Simulation summary

crystal	symmetry	system	method	remark	result	observed
post-perovskite CaIrO$_3$	-	at a pressure of 8 GPa	PBE	-	cell length a 3.177 Å; b-axis length 9.653 Å; c-axis lattice parameter 7.271 Å; calculated density 8.349 g/cm³; average distance from each atom to its closest neighbor 2.068 Å; minimum distance from O to its nearest neighbors 1.971 Å	CaIrO3 (Cmcm): a = 3.135, b = 9.876, c = 7.295 Å (2 K, diffraction, on the paper's own axes)
ordered Cd$_{0.5}$Hg$_{0.5}$Te	Cm, no. 8	-	r2SCAN	-	cell length a 15.38 Å; b-axis length 4.647 Å; c-axis lattice parameter 13.12 Å; calculated density 6.669 g/cm³; average distance from each atom to its closest neighbor 2.841 Å	-
ordered Zr$_{0.5}$Ti$_{0.5}$H	Pm, no. 6	+1.5% isotropic strain within the (001) plane	PBE	-	cell length a 5.808 Å; b-axis length 3.171 Å; c-axis lattice parameter 7.727 Å; calculated density 4.960 g/cm³; average distance from each atom to its closest neighbor 1.935 Å; minimum distance from Zr to its nearest neighbors 2.023 Å	-
CCo$_3$Fe$_3$Ga$_2$	P4mm, no. 99	-0.5% isotropic strain within the (001) plane	PBE	-	cell length a 3.752 Å; c-axis lattice parameter 7.192 Å; calculated density 8.130 g/cm³; average distance from each atom to its closest neighbor 2.183 Å; minimum distance from Co to its nearest neighbors 1.876 Å; largest Co–ligand distance in the first coordination shell 1.887 Å	-
face-centered cubic Pd	-	-	PBEsol	-	cell length a 3.873 Å; calculated density 12.17 g/cm³; average distance from each atom to its closest neighbor 2.738 Å; minimum distance from Pd to its nearest neighbors 2.738 Å; largest Pd–ligand distance in the first coordination shell 2.738 Å	a = 3.89 Å (cubic), density 12.02 g/cm³ (at STP)
GeHfO$_4$	C2/m, no. 12	-	PBEsol	doubtful	cell length a 11.94 Å	-
C$_2$NbSi	P3m1, no. 156	-	r2SCAN	-	cell length a 3.224 Å; c-axis lattice parameter 10.93 Å; calculated density 4.897 g/cm³; average distance from each atom to its closest neighbor 1.963 Å; minimum distance from C to its nearest neighbors 1.871 Å; largest C–ligand distance in the first coordination shell 2.179 Å	-
ordered Ge$_{0.75}$Si$_{0.25}$	C2/m, no. 12	uniaxially strained by +2% along [001]	LDA	-	cell length a 12.99 Å; b-axis length 3.914 Å; c-axis lattice parameter 6.942 Å; calculated density 4.698 g/cm³; average distance from each atom to its closest neighbor 2.402 Å; minimum distance from Si to its nearest neighbors 2.374 Å	-
Ag$_2$CuSn	Pmm2, no. 25	-1.6% isotropic strain within the (001) plane	PBEsol	-	cell length a 4.521 Å; b-axis length 5.805 Å; c-axis lattice parameter 5.081 Å; calculated density 9.912 g/cm³; average distance from each atom to its closest neighbor 2.800 Å; minimum distance from Sn to its nearest neighbors 2.799 Å	-
SbVBr8	P2	-1.5% biaxial strain in the (010) plane	PBE+D3(BJ)	-	cell length a 6.326 Å; b-axis length 7.743 Å; c-axis lattice parameter 6.464 Å; calculated density 4.491 g/cm³; average distance from each atom to its closest neighbor 2.479 Å; minimum distance from V to its nearest neighbors 2.320 Å	-
GeNa$_2$NiO$_4$	Pc, no. 7	-	PBE+U	-	cell length a 5.365 Å; b-axis length 5.806 Å; c-axis lattice parameter 8.898 Å; cell angle beta (conventional cell) 127.0 degrees	-
ordered Ge$_{0.625}$Si$_{0.375}$	P3m1, no. 156	uniaxially strained by -1.6% along [11$\bar{2}$0]	PBEsol	-	cell length a 3.942 Å; c-axis lattice parameter 12.96 Å; calculated density 4.304 g/cm³; average distance from each atom to its closest neighbor 2.394 Å; minimum distance from Ge to its nearest neighbors 2.398 Å; largest Ge–ligand distance in the first coordination shell 2.470 Å	-
CSi$_4$	C2/m, no. 12	at a pressure of 3 GPa	PBEsol	-	cell length a 11.65 Å; b-axis length 3.559 Å; c-axis lattice parameter 8.651 Å; calculated density 2.640 g/cm³; average distance from each atom to its closest neighbor 2.049 Å; minimum distance from C to its nearest neighbors 1.879 Å	-
CHfSiTa	R3m, no. 160	-	PBE	-	cell length a 3.207 Å; c-axis lattice parameter 20.06 Å; calculated density 11.14 g/cm³; average distance from each atom to its closest neighbor 2.352 Å; minimum distance from C to its nearest neighbors 2.202 Å; largest C–ligand distance in the first coordination shell 2.260 Å	-
Li$_5$O$_5$Sb	C2/m, no. 12	uniaxially strained by +3% along [001]	PBEsol	-	cell length a 9.685 Å; b-axis length 4.019 Å; c-axis lattice parameter 5.980 Å; calculated density 3.593 g/cm³; average distance from each atom to its closest neighbor 1.989 Å; minimum distance from Li to its nearest neighbors 1.971 Å	Li5O5Sb (C2/m): a = 9.724, b = 3.984, c = 5.792 Å (powder neutron diffraction, on the paper's own axes)
CdMn$_2$NiSb$_2$	R3m, no. 160	-	PBEsol	-	cell length a 3.988 Å; c-axis lattice parameter 26.11 Å; calculated density 7.266 g/cm³; average distance from each atom to its closest neighbor 2.568 Å; minimum distance from Sb to its nearest neighbors 2.467 Å; largest Sb–ligand distance in the first coordination shell 2.988 Å	-
HfMgNb$_2$	Pmm2, no. 25	at a pressure of 8 GPa	PBEsol	-	cell length a 2.864 Å; b-axis length 4.867 Å; c-axis lattice parameter 5.160 Å; calculated density 8.972 g/cm³; average distance from each atom to its closest neighbor 2.864 Å; average nearest-neighbor distance at the 12-coordinate Nb site 2.942 Å	-
NbO$_6$Pb$_2$Ru	P4/mmm, no. 123	-2.25% isotropic strain within the (001) plane	PBE	-	cell length a 3.962 Å; c-axis lattice parameter 8.140 Å; calculated density 9.155 g/cm³; average distance from each atom to its closest neighbor 2.127 Å; minimum distance from Ru to its nearest neighbors 1.981 Å; largest Ru–ligand distance in the first coordination shell 2.067 Å	-
WMo2ReSe8	Pmm2	-1% biaxial strain in the (010) plane	PBE+D3(BJ)	-	cell length a 3.219 Å; b-axis length 12.81 Å; c-axis lattice parameter 5.615 Å; calculated density 8.562 g/cm³; average distance from each atom to its closest neighbor 2.516 Å; minimum distance from W to its nearest neighbors 2.522 Å	-
ordered Ge$_{0.25}$Si$_{0.75}$O$_2$	Immm, no. 71	+0.75% isotropic strain within the (001) plane	PBEsol	-	cell length a 5.506 Å; b-axis length 6.040 Å; c-axis lattice parameter 6.029 Å; calculated density 4.719 g/cm³; average distance from each atom to its closest neighbor 1.788 Å; minimum distance from Si to its nearest neighbors 1.775 Å	-
IrAg2Ni	Pmm2	at 12 GPa	PBEsol	-	cell length a 2.653 Å; b-axis length 4.353 Å; c-axis lattice parameter 4.725 Å; calculated density 14.20 g/cm³; average distance from each atom to its closest neighbor 2.626 Å; average nearest-neighbor distance at the 12-coordinate Ir site 2.677 Å	-
HfSi$_8$Ti$_3$Zr$_4$	Pm, no. 6	+0.75% isotropic strain within the (001) plane	PBE	-	cell length a 6.883 Å; b-axis length 3.769 Å; c-axis lattice parameter 10.38 Å; calculated density 5.621 g/cm³; average distance from each atom to its closest neighbor 2.567 Å; minimum distance from Ti to its nearest neighbors 2.596 Å	-
Gd2O2Se	P-3m1	+1.5% uniaxial strain along [0001]	PBEsol	-	cell length a 3.836 Å; c-axis lattice parameter 6.916 Å; calculated density 8.014 g/cm³; average distance from each atom to its closest neighbor 2.431 Å; minimum distance from O to its nearest neighbors 2.292 Å; largest O–ligand distance in the first coordination shell 2.316 Å	unstrained Gd2O2Se (hexagonal La2O3 type, P-3m1): a = 3.873, c = 6.854 Å
Fe$_9$Mg$_3$O$_{16}$	C222, no. 21	-	PBE+U	-	cell length a 8.517 Å; b-axis length 8.567 Å; c-axis lattice parameter 8.571 Å	-